{"formula": "Mg2Cd3S3Te2 (11-20) surface", "sg": "R3m, No. 160", "case": "film thickness 6.4 Å", "xc": "r2SCAN+D3(BJ)", "ionisation energy [eV]": 5.8}
{"formula": "CaAg2In", "case": "(10-10) film, about 8 Å thick (on the ordered crystal's own axes), with Cu for the outermost Ag", "xc": "HISS", "work function Φ [eV]": 3.2}
{"formula": "CsZn4P2As", "sg": "P4/mmm", "case": "neutral As vacancy, 32-atom cell, from the pure elements", "xc": "r2SCAN+D3(BJ)", "remark": "doubtful", "energy of formation [eV]": 2.1}
{"formula": "thortveitite-type scandium pyrogermanate", "sg": "C2/m, No. 12", "xc": "DFT (PBEsol)", "lattice parameter along the a axis [Å]": 6.514, "b-axis lattice constant [Å]": 8.714, "unit-cell edge length c [Å]": 4.929}
{"formula": "Co4CuAl5", "sg": "P4/mmm", "case": "Sn substituting for Al (site 1 of 3), 10% Sn", "xc": "r2SCAN meta-GGA", "lattice parameter along the a axis [Å]": 2.827, "unit-cell edge length c [Å]": 14.95, "avg. dopant–NN distance (8 neighbors) [Å]": 2.563, "lattice volume change on a per-atom basis [%]": 3.230}
{"formula": "L12 NbIr3", "case": "Zn_Ir defect, substituted fraction x = 1/24", "xc": "r2SCAN meta-GGA", "remark": "doubtful", "energy of substitution [eV]": 1.0}
{"formula": "Rh7Ni2", "sg": "P-31m, No. 162", "xc": "PBEsol+DMFT", "maximum PM-phase persistent d-shell moment [μB]": 0.247, "maximum equal-time d-shell moment [μB]": 1.310, "effective mass enhancement": 1.414}
{"formula": "KB2SbO6", "sg": "R-3, No. 148", "case": "Cu_i^× defect, 40-atom host supercell", "xc": "BEEF-vdW", "remark": "doubtful: the moment doesn't fit the electron count, so bands are partly filled on this k-mesh", "total spin magnetic moment of the cell [μB]": 0.552, "largest on-site spin moment [μB]": 0.068}
{"formula": "Pt2Pd9Ag", "sg": "P4/mmm, No. 123", "xc": "r2SCAN-L", "mean density of states in a window of roughly ±0.4 eV centred on E_F [states/eV per atom]": 1.539}
{"formula": "Y2Sc3InN6", "sg": "C2, No. 5", "case": "As_N defect (site 1 of 3), substituted fraction x = 1/18", "xc": "AM05", "remark": "doubtful: it includes the strain energy of another functional's geometry", "energy of substitution [eV]": 3.9}
{"formula": "TaW3Mo", "sg": "Fmm2", "xc": "HSE06 hybrid DFT", "mean density of states in a window of roughly ±0.4 eV centred on E_F [states/eV per atom]": 0.345}
{"formula": "Ta2Nb3CN4", "sg": "P-6m2", "xc": "DFT (PBEsol)", "mean density of states in a window of roughly ±0.4 eV centred on E_F [states/eV per atom]": 0.314}
{"formula": "UPTe (100) surface", "sg": "I4/mmm, No. 139", "case": "film thickness 8.0 Å", "xc": "DFT (PBEsol)", "average nearest-neighbor distance ⟨d_NN⟩ [Å]": 2.731, "height difference between the highest and lowest nuclei in the film [Å]": 7.056, "closest atom–atom distance [Å]": 2.426}
{"formula": "LuPdAl (10-10) surface", "sg": "P-62m, No. 189", "case": "film thickness 6.2 Å", "xc": "r2SCAN+rVV10", "remark": "doubtful", "mean density of states in a window of roughly ±0.2 eV centred on E_F [states/eV per atom]": 0.912}
{"formula": "PbGeTeO6", "sg": "P312, No. 149", "xc": "HISS+SOC", "calculated electronic band gap [eV]": 4.2}
{"formula": "Tl2Hg3Se4", "sg": "C2/c, No. 15", "case": "Hg_Tl^× defect, 36-atom host supercell", "xc": "HSE06 hybrid DFT", "remark": "doubtful: a missing or small moment may come from starting with too little spin, or none", "calculated width of the largest electronic gap close to E_F [eV]": 1.090, "calculated HOMO-LUMO energy gap ΔE_HL [eV]": 0.000, "measured": "undoped Tl2Hg3Se4 (C2/c): optical gap 1.57 eV (at an unstated temperature)"}
{"formula": "Mg2LaCo9", "sg": "R-3m, No. 166", "xc": "DFT (PBEsol)", "mean density of states in a window of roughly ±0.4 eV centred on E_F [states/eV per atom]": 1.245, "spin polarisation in the vicinity of the Fermi level [%]": -63.36, "largest on-site spin moment [μB]": 1.488}
{"formula": "Y4IrTe3", "sg": "Cmmm, No. 65", "case": "Y_Te^× defect (site 1 of 2), 32-atom cell, μ_i = μ_i(pure element)", "xc": "SevenNet-l3i5 (machine-learned potential)", "energy of formation [eV]": 4.1}
{"formula": "Fe2P (diiron phosphide)", "sg": "Pnma, No. 62", "case": "(001) surface, film thickness 12.9 Å", "xc": "DFT (PBEsol)", "average nearest-neighbor distance ⟨d_NN⟩ [Å]": 2.181, "height difference between the highest and lowest nuclei in the film [Å]": 11.44, "closest atom–atom distance [Å]": 2.112}
{"formula": "PtPdSi", "sg": "Pnma, No. 62", "case": "Ni_Pd defect, substituted fraction x = 1/8", "xc": "DFT (PBEsol)", "mean density of states in a window of roughly ±0.4 eV centred on E_F [states/eV per atom]": 0.199}
{"formula": "Fe3Ni7", "sg": "C2/m, No. 12", "xc": "PET-OMat-S (machine-learned potential)", "modulus of rigidity (Hill average) [GPa]": 89.47, "modulus of elasticity (Hill average) [GPa]": 228.0, "Voigt-Reuss-Hill Poisson ratio ν_VRH": 0.274, "v_L (polycrystal) [km s⁻¹]": 5.752, "polycrystalline transverse sound velocity [km s⁻¹]": 3.209, "θ_D from elastic constants [K]": 477.5}
{"formula": "Sc3Ir2Ga4", "sg": "C2/m", "xc": "PET-MAD-S 1.6 (machine-learned potential)", "mean atomic volume [Å³ per atom]": 17}
{"formula": "Pd2In3", "sg": "P-3m1", "case": "Y substituting for In (11-fold site), 1 in 18", "xc": "PET-OMAD-S (machine-learned potential)", "energy of substitution [eV]": -0.6}
{"formula": "Mn3Sn2", "sg": "R-3m", "case": "(10-11) surface, 17.8 Å film", "xc": "DFT (PBEsol)", "remark": "not the ground state; doubtful: the cells may be in different spin or electronic states, so their differences needn't come from the stated change", "spin polarisation in the vicinity of the Fermi level [%]": 34.40, "largest on-site spin moment [μB]": 2.049}